First-principles data

Q: What does HSE06+D3 give for SiHF3 (trifluorosilane) (Cmc21, #36) (at a pressure of 3 GPa)?
A: The calculated bandgap is 10.2 eV.

Task: estimate the DFT-PBEsol result for Sn3Co2Mn (Cmmm, #65).
Answer: net magnetic moment μ 0.5 μB per atom

Task: estimate the ωB97X result for BeNaP (P-6m2, #187).
Answer: calculated bandgap 5.8 eV

Q: What does hybrid DFT (HSE06) give for Ti2HfN2 (Immm, #71) (at a pressure of 2.5 GPa) (remark: without LO-TO splitting)?
A: The top zone-centre optical mode is 640 cm^-1.

Q: What does PBEsol+DMFT give for D019 Fe3Ga (P63/mmc) (-1.6% biaxial strain in the (10-10) plane)?
A: The highest long-lived on-site d-electron moment in the paramagnetic (PM) phase is 1.459 μB, the maximum instantaneous local moment of a d shell is 2.171 μB and the m*/m_band is 3.658.

Task: estimate the DFT (LDA) result for InGaTe3 (Cmc21).
Answer: ΔEf -0.3 eV atom⁻¹

Task: estimate the DFT (r2SCAN) result for Au4AgBa2As3 (P-4m2, #115).
Answer: density ρ 9.921 g/cm3, mean NN distance 2.817 Å, unit-cell edge length a 4.668 Å, cell parameter along the c axis 10.72 Å and average distance from the As site to the atoms in its nearest-neighbour shell 2.698 Å

Q: What does PET-OMAD-S (machine-learned potential) give for Zn2HgAsI3 (Pm)?
A: The cell volume per atom is 33 Å3/atom.

Task: estimate the HSE06+D3 result for AlS (aluminium monosulfide) (P63/mmc, #194) (at a pressure of 6 GPa) (remark: without LO-TO splitting).
Answer: top zone-centre optical mode 544 cm^-1

Q: What does DFT-PBEsol give for ScTaO4 (Cmc21)?
A: The ε(0) is 25.

Q: What does DFT-PBEsol give for SrZrSi2O7 (C2) (+2% biaxial strain in the (001) plane)?
A: The frequency of the lowest Γ-point optical mode (negative values denote imaginary frequencies) is 43.64 cm^-1, the ε∞ (isotropic average) is 3.437 and the isotropically averaged refractive index n(λ → ∞) is 1.854.

Q: What does DFT-PBEsol give for Ga2Al2P3As (Pmm2)?
A: The calculated lowest direct bandgap is 1.430 eV.

When unstrained ZnTe (cubic, F-43m) is measured, the static permittivity is 10.4 (300 K).
Task: estimate the DFT-PBEsol result for ZnTe (F-43m) (+1.6% uniaxial strain along [111], other dimensions held) (remark: doubtful).
Answer: ε(0) 12

Q: What does mTASK give for Ga2ZnSiP4 (I-42m, #121)?
A: The calculated bandgap is 2.4 eV.

Task: estimate the DFT (r2SCAN) result for LiAu3Y4 (P4/mmm, #123) (-1.2% biaxial strain parallel to (001)).
Answer: unit-cell edge length a 3.585 Å, cell parameter along the c axis 14.59 Å, density ρ 8.440 g/cm3, mean NN distance 3.070 Å, d_min(Li–first shell) 3.226 Å and d_max from Li to its first coordination shell 3.621 Å

Q: What does DFT-PBEsol give for In3TaS4 (I-43m)?
A: The cell volume per atom is 26 Å3/atom.

Q: What does DFT-PBEsol give for InSc2N (C2/m, #12)?
A: The electronic density of states near the Fermi level (within about 0.4 eV) is 0.539 states/eV per atom.

Q: What does PBEsol+SOC give for Cu2Ir (C2/m, #12)?
A: The calculated bandgap is 0.0 eV.

Task: estimate the SevenNet-0 (machine-learned potential) result for Al4InBAs6 (P3m1, #156).
Answer: elastic constant C44 24.49 GPa, polycrystalline Poisson's ratio ν (Hill average) 0.307, empirically estimated Vickers hardness 4.380 GPa, polycrystalline longitudinal elastic wave velocity vl 5.009 km s⁻¹, polycrystalline transverse sound velocity 2.644 km s⁻¹ and Debye characteristic temperature from elastic data 310.4 K

Task: estimate the DFT (LDA) result for NiGe2 (nickel digermanide) (Pnnm, #58) (at the lattice parameters of PtGe2).
Answer: electronic density of states near the Fermi level (within about 0.2 eV) 0.495 states/eV per atom

Task: estimate the CHGNet 0.3.0+D3(BJ) (machine-learned potential) result for Ba5P4 (Cmce, #64) (-1.5% biaxial strain parallel to (001)).
Answer: strain energy Es 1.718 meV per atom and avg. in-plane stress (+ = tension) -0.613 GPa

Q: What does DFT (r2SCAN) give for AlB (R-3m, #166)?
A: The cell volume per atom is 11 Å3/atom.

Q: What does WC give for Mg2Ti3 (R-3m, #166)?
A: The net magnetic moment μ is 0.4 μB per atom.

Task: estimate the hybrid DFT (HSE06) result for PbAl4Ni (P4/mmm, #123).
Answer: ΔEf -0.1 eV atom⁻¹

Task: estimate the r²SCAN+SOC result for ordered PbS0.2Se0.4Te0.4 (I4mm, #107).
Answer: calculated bandgap 0.3 eV

Task: estimate the DFT (r2SCAN) result for RhAgSe2 (R-3m, #166) (at the lattice parameters of NaRhSe2).
Answer: mean NN distance 2.644 Å and average Ag-site bond length (6 nearest neighbors) 2.951 Å

In experiments on CS14 (R-3m) at ambient pressure, the volume is 25.30 Å³/atom (diffraction).
Task: estimate the DFT (LDA) result for CS14 (R-3m, #166) (at a pressure of 4.5 GPa).
Answer: cell volume per atom 19 Å3/atom

Task: estimate the PET-MAD-S 1.6 (machine-learned potential) result for CaMgRh2N2 (Fmmm).
Answer: shear modulus (VRH average) 56.00 GPa, VRH-averaged elastic modulus E 148.5 GPa, maximum phonon frequency at Γ (simulation cell) 864.5 cm^-1, energy relative to the composition-weighted average of CaRhN and MgRhN in their P42/mmc forms 3.276 meV per atom, polycrystalline Poisson's ratio ν (Hill average) 0.326 and polycrystalline longitudinal elastic wave velocity vl 6.135 km s⁻¹

Experimentally, InN (P63mc) has a volume of 15.39 Å³/atom (diffraction).
Task: estimate the MACE-MPA-0 (machine-learned potential) result for rock-salt InN (Fm-3m).
Answer: cell volume per atom 13 Å3/atom

Task: estimate the r²SCAN-L result for ordered Cd0.75Hg0.25SbAs (R3m, #160).
Answer: electronic density of states near the Fermi level (within about 0.4 eV) 0.357 states/eV per atom

Q: What does r²SCAN+rVV10 give for W3Te5O (Cm, #8) (remark: without LO-TO splitting)?
A: The top zone-centre optical mode is 502 cm^-1.

Task: estimate the HISS result for InZr3 (I4/mmm).
Answer: calculated bandgap 0.0 eV